compound  symmetry  case  method  remark  result  expt.
Ga8SbAs7  F-43m  (110) surface  the study of adsorption in HSE06 (starting from r²SCAN's structures)  on one of two sides that nearly tie  adsorption energy of O by HSE06 1.10 eV; adsorption energy of S by HSE06 0.10 eV; adsorption energy of O less that of S by HSE06 1.00 eV  -
hexagonal Sc10Tl3Sb3  No. 189  -  r²SCAN+rVV10  -  volume 23.1 Å³ per atom  -
Na2Pb2S3  C2/m  -  HSE06 with spin-orbit coupling  -  excess of the least direct gap over the band gap by HSE06 with spin-orbit coupling 0.15 eV  -
trigonal HfAl4C4  No. 164  dilute limit of F doping  r²SCAN  -  heat of solution of F on C's site -4.00 eV; heat of solution of F on C's site at saturation 1.03 eV; change of volume by one atom of F on C's site 2.3 Å³  -
orthorhombic Hg2ZnO3  No. 36  -  r²SCAN  -  density 9.26 g/cm³; energy above competing phases 115 meV/atom; cohesive energy 2.52 eV/atom; states at Fermi level 0.02 per eV per atom  -
rhombohedral Hf2TiN2  No. 166  -  r²SCAN  -  shear modulus 138 GPa; Young's modulus 341 GPa  -
tetragonal Cu2MgSnTe4  No. 121  -  r²SCAN  -  energy of the cheapest swap of two unlike atoms 0.14 eV  -
tetragonal Ru5ZnSi4(001) surface  No. 123  -  r²SCAN  -  adsorption energy of whole N2 in r2SCAN -1.18 eV  -
rhombohedral Sr4ZrO6  No. 167  -  r²SCAN  -  computed band gap 4.14 eV  -
tetragonal Rh2ZnAl  No. 123  -  r²SCAN  -  volume 13.2 Å³ per atom  -
monoclinic Tl2Mn3F8  No. 12  -  r²SCAN+U+rVV10  -  bulk modulus 43 GPa  -
monoclinic Hf3CoGe3  No. 12  -  r²SCAN  -  volume 16.9 Å³ per atom  -
trigonal AlGeTe3  No. 162  -  r²SCAN+rVV10  -  bulk modulus 29 GPa  -
cubic Rh3Sn7(211) surface  No. 229  -  r²SCAN  -  work function 4.32 eV  -
Au2TeS  Cm  start: r²SCAN  GW (G₀W₀@r²SCAN)  -  computed band gap 0.45 eV  -
trigonal CoSi35C36  No. 156  -  r²SCAN  the magnetic order is undecided  largest atomic moment 0.93 μB; magnetisation 0.02 T; size of the spin polarisation at Fermi level 100 %; lead of parallel spins over the best other order 0.0 meV per magnetic atom  -
tetragonal SrEuMnO4  No. 107  -  r²SCAN  -  bulk modulus 146 GPa  -
rhombohedral InSiS3  No. 148  -  HSE06 with spin-orbit coupling  -  excess of the least direct gap over the band gap by HSE06 with spin-orbit coupling 0.66 eV; narrowing of HSE06's band gap by spin-orbit coupling 0.00 eV  -
tetragonal Nb2Mo(110) surface  No. 139  -  r²SCAN  -  surface energy 2.53 J/m²  -
cation-ordered orthorhombic zinc titanium nitride  -  substitutional vanadium on the Ti site  r²SCAN, against HSE06's band edges  -  defect's donor level, below the conduction-band bottom 1.03 eV; defect's acceptor level, above the valence-band top 2.90 eV; defect's deepest level, from the nearer band edge 1.03 eV  -
B2 ScCu  Pm-3m  -  r²SCAN+rVV10  -  volume 16.8 Å³ per atom  volume 17.26 Å³/atom (diffraction)
LuMoO4  P2/c  -  r²SCAN  -  mean surface energy of the equilibrium shape 0.97 J/m²; share of the equilibrium shape on its main form of face 39 %; flatness of the equilibrium shape 1.11; elongation of the equilibrium shape 1.26; sphericity of the equilibrium shape 0.896; formation energy of a 5 nm particle -2.792 eV per atom  -
orthorhombic Ca2Ga2O5  No. 46  -  r²SCAN+rVV10  -  density 4.62 g/cm³; energy above competing phases 1 meV/atom; cohesive energy 5.44 eV/atom  -
monoclinic Bi2O2(SO4)  No. 15  element: O  r²SCAN, initial state alone  -  mean initial-state estimate of the O 1s binding energy 527.56 eV; range of the initial-state estimates of O 1s over the sites 0.48 eV  -